Computed values

Crystal  Symmetry  Case  Theory  Remark  Result  experiment
LiCu3In2  P-6m2  -  DFT-PBE  -  volume 18.8 Å³/atom  -
Si2GeO6  C2  -  DFT-PBEsol  -  static dielectric constant 5.2  -
orthorhombic TiTaNb2Co4  No. 38  -1.6% [001] uniaxial strain  PET-MAD-S 1.6 (machine-learned potential)  -  volume 13.6 Å³/atom  -
monoclinic Ba2Ti2N3F3  No. 8  -  PET-MAD-S 1.6 (machine-learned potential)  -  formation energy -2.44 eV/atom  -
orthorhombic Mg3Cu5  No. 21  -2% [001] uniaxial strain  DFT-PBEsol  -  lattice constant a 5.247 Å; lattice constant b 8.048 Å; lattice constant c 5.218 Å; density 5.888 g/cm³; mean distance to the nearest neighbour 2.579 Å; shortest distance from Mg to its first shell of neighbours 2.549 Å  -
Ru2AsSi  Fm-3m  -  SevenNet-l3i5 (machine-learned potential)  -  shear modulus (Hill average) 16.75 GPa; Young's modulus (Hill average) 48.98 GPa; elastic constant C11 258.7 GPa; elastic constant C12 190.6 GPa; elastic constant C44 9.96 GPa; Poisson's ratio (Hill average) 0.462  -
cubic potassium bromoplatinate  -  +3% equibiaxial strain in (001), other strain components zero  DFT (LDA)  doubtful  static dielectric constant 12.9  -
trigonal RuBiCl  No. 156  -  rev-vdW-DF2  -  volume 23.2 Å³/atom  -
rhombohedral Tl3SbS3  No. 160  -  DFT-HSE06  -  calculated band gap 1.65 eV  band gap 1.78 eV (optical spectroscopy)
WSeTe  -  sheet  DFT (LDA)  -  ionization potential 5.12 eV  -
rhombohedral InGaS3  No. 148  +0.75% [0001] uniaxial strain  DFT-PBE  -  volume 20.8 Å³/atom  -
aurous iodide  -  sheet  DFT-HSE06  -  electron affinity 2.61 eV  -